According to DFT-PBE, Pb₂ZnS₂Te (I4mm, #107) (under 6 GPa pressure) has a cell parameter a of 3.919 Å, a c of 20.12 Å, a volumetric mass density of 7.219 g cm⁻³, a mean distance to the closest neighbouring atom of 2.661 Å, a distance from sulfur to the closest atom in its first coordination shell of 2.293 Å and a longest S bond length in the first coordination shell of 2.908 Å.

At the DFT-PBEsol level, BaPbZr₂O₆ (Pmm2, #25) shows a cell parameter a of 4.160 Å, a b-axis length of 8.311 Å, a c of 4.196 Å, a volumetric mass density of 7.131 g cm⁻³, a mean distance to the closest neighbouring atom of 2.175 Å and a distance from oxygen to the closest atom in its first coordination shell of 2.004 Å.

At the DFT (LDA) level, InAlNSb (R3m) (+1% biaxial strain in the (0001) plane) shows a cell parameter a of 3.882 Å, a c of 19.43 Å, a volumetric mass density of 5.453 g cm⁻³, a mean distance to the closest neighbouring atom of 2.146 Å, a distance from nitrogen to the closest atom in its first coordination shell of 1.849 Å and a longest N bond length in the first coordination shell of 1.849 Å.

At the PBE+D3(BJ) level, W₂Mo₂S₃Se₅ (P3m1, #156) shows a cell parameter a of 3.228 Å, a c of 25.05 Å, a volumetric mass density of 7.717 g cm⁻³ and a mean distance to the closest neighbouring atom of 2.478 Å.

At the DFT-r2SCAN level, TiCd (P4/nmm) shows a cell parameter a of 2.892 Å, a c of 8.972 Å, a volumetric mass density of 7.096 g cm⁻³, a mean distance to the closest neighbouring atom of 2.863 Å and a shortest interatomic distance involving Cd of 2.892 Å. In the lab, it shows a = 2.904, c = 8.954 Å (B11).

At the DFT-PBE level, beta-bismuth(III) arsenate (-1% (001) biaxial strain) shows a cell parameter a of 5.107 Å, a c of 12.00 Å, a volumetric mass density of 7.382 g cm⁻³, a mean distance to the closest neighbouring atom of 1.846 Å, a distance from bismuth to the closest atom in its first coordination shell of 2.417 Å and a longest Bi bond length in the first coordination shell of 2.547 Å. Measurements on unstrained BiAsO4 (tetragonal, I41/a) find a = 5.08, c = 11.7 Å. Measurements on unstrained BiAsO4 (tetrarooseveltite, scheelite type, I41/a) find a density of 7.64 g/cm³ (from X-ray cell).

According to DFT-PBE, CsTlAs₂F₁₂ (P1̄, #2) (-3.6% (001) biaxial strain) has a cell parameter a of 5.071 Å, a b-axis length of 5.078 Å, a c of 10.87 Å, a volumetric mass density of 4.333 g cm⁻³, a mean distance to the closest neighbouring atom of 1.936 Å and a distance from thallium to the closest atom in its first coordination shell of 3.019 Å.

At the DFT-PBE level, TiSiC₂ (R3m, #160) (uniaxially strained by +1% along [0001]) shows a cell parameter a of 3.185 Å, a c of 16.27 Å, a volumetric mass density of 3.483 g cm⁻³, a mean distance to the closest neighbouring atom of 1.946 Å, a distance from silicon to the closest atom in its first coordination shell of 1.922 Å and a longest Si bond length in the first coordination shell of 1.931 Å.

According to DFT-PBEsol, MgCdAlGa₃O₈ (R3m, #160) has a cell parameter a of 6.000 Å, a c of 14.51 Å, a volumetric mass density of 5.516 g cm⁻³ and a mean distance to the closest neighbouring atom of 1.971 Å.

According to DFT-PBEsol, Co5Ge2Si3 (P4/mmm) (+2.25% biaxial strain in the (001) plane) has a cell parameter a of 2.811 Å, a c of 14.11 Å, a volumetric mass density of 7.807 g cm⁻³, a mean distance to the closest neighbouring atom of 2.407 Å, a distance from silicon to the closest atom in its first coordination shell of 2.361 Å and a longest Si bond length in the first coordination shell of 2.411 Å.

According to DFT-PBEsol, Ge2Si3 (Cm) (-3% biaxial strain in the (010) plane) has a cell parameter a of 12.59 Å, a b-axis length of 3.988 Å, a c of 9.295 Å, a volumetric mass density of 3.757 g cm⁻³, a mean distance to the closest neighbouring atom of 2.332 Å and a distance from silicon to the closest atom in its first coordination shell of 2.304 Å.

According to DFT-PBEsol, Cs₆AuCuO₂ (P6̄m2, #187) (+1% (0001) biaxial strain) has a cell parameter a of 7.810 Å, a volumetric mass density of 4.930 g cm⁻³, a mean distance to the closest neighbouring atom of 2.992 Å, a distance from cesium to the closest atom in its first coordination shell of 2.763 Å and a longest Cs bond length in the first coordination shell of 2.763 Å.

According to DFT-PBE, MgCr₆Al₂GaAs₃ (P6̄m2, #187) (+1% (0001) biaxial strain) has a cell parameter a of 5.052 Å, a c of 8.446 Å, a volumetric mass density of 6.090 g cm⁻³, a mean distance to the closest neighbouring atom of 2.566 Å, a distance from magnesium to the closest atom in its first coordination shell of 2.817 Å and a longest Mg bond length in the first coordination shell of 3.274 Å.

According to DFT-PBE, calcite-type VBO3 (R-3c) (spins ferromagnetic) has a cell parameter a of 4.631 Å, a c of 14.64 Å, a volumetric mass density of 4.020 g cm⁻³ and a mean distance to the closest neighbouring atom of 1.514 Å. Measurements on VBO3 (R-3c) find a = 4.573, c = 14.32 Å (diffraction).

At the PBE+U level, Na3Co3MnO8 (R-3m) shows a cell parameter a of 5.756 Å and a c of 16.25 Å.

According to DFT-PBEsol, GaB₂N₂P (Cm, #8) has a cell parameter a of 14.77 Å, a b-axis length of 2.932 Å, a c of 8.842 Å, a volumetric mass density of 3.192 g cm⁻³, a mean distance to the closest neighbouring atom of 1.546 Å and a conventional unit-cell parameter β of 125.2 °.

According to DFT-PBEsol, HfMoN₂ (P6̄m2, #187) has a cell parameter a of 2.979 Å, a c of 5.510 Å, a volumetric mass density of 11.86 g cm⁻³, a mean distance to the closest neighbouring atom of 2.180 Å, a distance from hafnium to the closest atom in its first coordination shell of 2.252 Å and a longest Hf bond length in the first coordination shell of 2.252 Å.

At the DFT-PBE level, ordered CdTe₀.₅S₀.₅ (P4̄m2, #115) shows a cell parameter a of 4.444 Å, a c of 6.256 Å, a volumetric mass density of 5.167 g cm⁻³ and a mean distance to the closest neighbouring atom of 2.669 Å.

At the DFT-PBEsol level, NaAg2Br2I (P3m1) (+3% biaxial strain in the (11-20) plane) shows a cell parameter a of 4.273 Å, a c of 10.28 Å, a volumetric mass density of 5.547 g cm⁻³, a mean distance to the closest neighbouring atom of 2.877 Å, a distance from sodium to the closest atom in its first coordination shell of 2.947 Å and a longest Na bond length in the first coordination shell of 3.263 Å.

At the DFT-PBEsol level, ScZnAlC2 (P-4m2) (at 8 GPa) shows a cell parameter a of 3.589 Å, a c of 4.841 Å, a volumetric mass density of 4.295 g cm⁻³, a mean distance to the closest neighbouring atom of 2.164 Å, a distance from aluminum to the closest atom in its first coordination shell of 2.162 Å and a longest Al bond length in the first coordination shell of 2.421 Å.

According to PBE+U, K₂LiMnF₆ (I4/mmm, #139) has a cell parameter a of 5.788 Å and a c of 8.094 Å.

At the DFT-PBEsol level, Pb₂SnNb₃O₉ (P3̄m1, #164) shows a cell parameter a of 5.724 Å, a c of 6.939 Å, a volumetric mass density of 8.060 g cm⁻³, a mean distance to the closest neighbouring atom of 2.180 Å, a distance from oxygen to the closest atom in its first coordination shell of 2.017 Å and a longest O bond length in the first coordination shell of 2.017 Å.

According to DFT-PBE, NaCo₃B (P6/mmm, #191) has a cell parameter a of 5.170 Å and a c of 5.025 Å.

At the DFT-r2SCAN level, Ca2TiZrO6 (P4/mmm) (at 8 GPa) shows a cell parameter a of 5.550 Å, a c of 3.959 Å, a volumetric mass density of 4.293 g cm⁻³, a mean distance to the closest neighbouring atom of 2.098 Å, a distance from zirconium to the closest atom in its first coordination shell of 1.979 Å and a longest Zr bond length in the first coordination shell of 2.026 Å.

According to DFT-PBEsol, Mn₃Cd₃O₈ (C2/m, #12) (uniaxially strained by +1.5% along [010]) has a cell parameter a of 10.77 Å, a b-axis length of 5.936 Å, a c of 6.291 Å, a volumetric mass density of 6.204 g cm⁻³, a mean distance to the closest neighbouring atom of 1.993 Å and a distance from oxygen to the closest atom in its first coordination shell of 1.912 Å.

According to DFT-PBEsol, a 2D sheet of ordered MoTe₁.₅S₀.₅ has a cell parameter a of 3.400 Å, a b-axis length of 5.869 Å, a mean distance to the closest neighbouring atom of 2.548 Å and a z_max − z_min of the atomic positions of 3.746 Å.

According to DFT-PBEsol, Ti2W3Cu (C2) (at 12 GPa) has a cell parameter a of 5.045 Å, a b-axis length of 7.928 Å, a c of 4.896 Å, a volumetric mass density of 13.55 g cm⁻³, a mean distance to the closest neighbouring atom of 2.588 Å and a distance from tungsten to the closest atom in its first coordination shell of 2.579 Å.

At the DFT-PBE level, Ta₂O₅ (tantala) (Pmmn, #59) shows a cell parameter a of 3.870 Å, a b-axis length of 13.13 Å, a c of 3.905 Å, a volumetric mass density of 7.399 g cm⁻³, a mean distance to the closest neighbouring atom of 1.923 Å and a distance from tantalum to the closest atom in its first coordination shell of 1.885 Å. Measurements on Ta2O5 (α, orthorhombic (low)) find a density of 8.3 g/cm³.

At the DFT-PBEsol level, ordered Sn₀.₂Si₀.₈C (R3m, #160) shows a cell parameter a of 3.173 Å, a c of 39.21 Å, a volumetric mass density of 4.241 g cm⁻³, a mean distance to the closest neighbouring atom of 1.902 Å, a distance from silicon to the closest atom in its first coordination shell of 1.850 Å and a longest Si bond length in the first coordination shell of 1.934 Å.

At the DFT-PBEsol level, LiBiCl₆ (R3̄, #148) (uniaxially strained by +1% along [0001]) shows a cell parameter a of 6.245 Å, a c of 17.32 Å, a volumetric mass density of 3.650 g cm⁻³, a mean distance to the closest neighbouring atom of 2.516 Å, a distance from bismuth to the closest atom in its first coordination shell of 2.509 Å and a longest Bi bond length in the first coordination shell of 2.509 Å.

At the DFT-PBE level, SnSiGe2 (C2/m) (-2% biaxial strain in the (001) plane) shows a cell parameter a of 13.60 Å, a b-axis length of 4.078 Å, a c of 7.306 Å, a volumetric mass density of 4.848 g cm⁻³, a mean distance to the closest neighbouring atom of 2.466 Å and a distance from germanium to the closest atom in its first coordination shell of 2.410 Å.

According to DFT-PBE, Mg3ZnO4 (R-3m) (+0.5% uniaxial strain along [0001]) has a cell parameter a of 3.022 Å, a c of 29.73 Å, a volumetric mass density of 4.286 g cm⁻³, a mean distance to the closest neighbouring atom of 2.131 Å, a distance from oxygen to the closest atom in its first coordination shell of 2.119 Å and a longest O bond length in the first coordination shell of 2.168 Å.